Computed values

hexagonal Nb3AsTe3 (P63/m, hexagonal), Se on the Te site (Se(Te)), 1 of 18 replaced by HSE06 => substitutional energy -0.6 eV
cubic Mg4Pt4ZnIn3 (P-43m, cubic) by HSE06 => bulk modulus B 86 GPa
monoclinic AcHO2 (P21, monoclinic), (100) slab, 17.0 Å thin film by PBEsol => CBM depth below vacuum 1.3 eV
monoclinic Y5TiN6 (C2/m, monoclinic), (010) slab, 15.1 Å thin film by PBEsol => surface energy 2.0 J/m^2
hexagonal MgSc2N (P63/mmc, hexagonal), (10-10) slab, 5.5 Å thin film by LDA (remark: doubtful) => average DOS within approximately ±0.2 eV of the Fermi level 1.074 states/eV per atom
rhombohedral La4AsTe3 (R-3m, rhombohedral) by r²SCAN => length of lattice vector a 4.507 Å, unit-cell edge length c 45.13 Å
orthorhombic V6Cu3Ag (Amm2, orthorhombic) by SOGGA => average DOS within approximately ±0.4 eV of the Fermi level 0.811 states/eV per atom
monoclinic copper tungstate (P21/c, monoclinic), (001) slab, 10.5 Å thin film by N12 (remark: not the ground state) => ionisation energy 6.9 eV
monoclinic Sb2SeTe2 (C2/m, monoclinic) by r²SCAN+D3(BJ) => volume 31 Å^3/atom [experimental value: Sb2SeTe2 (R-3m): volume 30.32 Å³/atom (302 K, diffraction)]
ZnO (F-43m), Ag substituting for Zn, 1 in 16 by optB88-vdW (remark: doubtful: it includes the strain energy of another functional's geometry) => substitutional energy 3.9 eV
cubic Ba2CaSeO6 (Fm-3m, cubic) by PBE0 => theoretical largest energy gap near the Fermi level 5.235 eV, theoretical energy gap between occupied and unoccupied states 5.235 eV
tetragonal HfTe4 (P4/mcc, tetragonal), (110) slab, 13.8 Å thin film by PBEsol => work function 4.5 eV
monoclinic YAgSe2 (P2/m, monoclinic) by r²SCAN => mh* (harmonic average over directions) 0.688 m_0, Voigt–Reuss–Hill shear modulus 17.76 GPa, E_VRH 47.63 GPa, ν_VRH 0.341, polycrystalline longitudinal sound velocity 3.627 km s⁻¹, polycrystalline transverse sound velocity 1.782 km s⁻¹
orthorhombic TiTaNi2Al4 (Pmm2, orthorhombic) by HSE06 => theoretical Eg 0.0 eV
monoclinic LaScNi2Sn2 (C2/m, monoclinic), neutral Sc vacancy (V(Sc)), 24-atom host supercell, chemical potentials taken from the elemental phases by r²SCAN => formation energy E_f 3.2 eV
cubic K2MnH6 (Fm-3m, cubic) by r²SCAN+rVV10 => volume 15 Å^3/atom
rhombohedral ZnSn2Bi (R3m, rhombohedral), (11-20) slab, 4.4 Å thin film by r²SCAN (remark: doubtful) => work function 4.3 eV
BaPtZn3 (I4mm), (100) surface, 6.6 Å film by HSEsol+SOC => theoretical Eg 0.0 eV
MgPdGa, film, in (10-10) orientation,, roughly 8 angstroms thick, using the ordered phase's crystallographic axes, outermost gallium atoms replaced by aluminum by r²SCAN => work function 4.3 eV
tetragonal Ti8Ta4Co3Ni (I4/mmm, tetragonal) by PBEsol => average DOS within approximately ±0.4 eV of the Fermi level 0.977 states/eV per atom, mixing energy relative to Ti2TaNi and Ti2TaCo in the P4/mmm structure -1.867 meV per atom
Ta2Te3, Cl substituting for Te (site 2 of 3) in a sheet, 1 in 18 by v2-sregTM => work function 4.7 eV
monoclinic Sc4AsSbBi2 (P2/m, monoclinic), P on the Bi site (P(Bi)) (site 1 of 2), 1 of 8 replaced by SevenNet-l3i5 (machine-learned potential) => substitutional energy -0.7 eV
tetragonal CsCo2P2 (I4/mmm, tetragonal), (100) slab, 5.5 Å thin film by HSE06 => theoretical Eg 0.0 eV
orthorhombic MgScAlO4 (Imma, orthorhombic), neutral Sc vacancy (V(Sc)), cell size N_atoms = 28 by TM => net spin magnetization integrated over the cell 3.001 Bohr magnetons, maximum local spin moment 0.556 Bohr magnetons
tetragonal CsKLu2P2O (I4mm, tetragonal) by HSE06 => volume 27 Å^3/atom
tetragonal YScGa (P4/nmm, tetragonal), (100) slab, 10.6 Å thin film by r²SCAN => average DOS within approximately ±0.2 eV of the Fermi level 1.443 states/eV per atom
Mg2Rh6C (Fm-3m), (111) surface, 9.0 Å film by HSE06 => theoretical Eg 0.0 eV
trigonal NbVInC (P-3m1, trigonal), Ta on the Nb site (Ta(Nb)), 1 of 8 replaced by r²SCAN+rVV10 => average DOS within approximately ±0.4 eV of the Fermi level 0.548 states/eV per atom
KFeTi2O6 (C2/c), S substituting for O (site 3 of 3), 1 in 24 by r²SCAN (remark: not the ground state) => net spin magnetization integrated over the cell 20 Bohr magnetons, maximum local spin moment 3.806 Bohr magnetons
rhombohedral Ti4VAl2C3 (R3m, rhombohedral), neutral Ti vacancy (Vac(Ti)) (site 3 of 4), 40-atom host supercell, chemical potentials taken from the elemental phases by PBEsol => formation energy E_f 4.9 eV
monoclinic Ca6Mg3Cu10Au2Ga9 (P2, monoclinic), dopants far apart by AM05 => average DOS within approximately ±0.4 eV of the Fermi level 0.457 states/eV per atom
monoclinic SrZnB2O5 (C2, monoclinic), neutral interstitial B (B(i)), cell size N_atoms = 27 by r²SCAN => maximum host-atom displacement 0.659 Å